Calculated properties

Compound  Symmetry  Method  Result  measured
Sr2SnO4  Cmce, #64  DFT-HSE06  computed E_g^dir 4.72 eV  optical gap = 4.6 eV (roughly, at an unstated temperature, by optical absorption)
TiSn2O6  Cmm2, #35  DFT-HSE06  computed E_g^dir 3.71 eV; computed electronic band gap E_g with SOC included 3.71 eV; density ρ 6.11 g/cm³; energy relative to the most stable decomposition products 28 meV per atom  -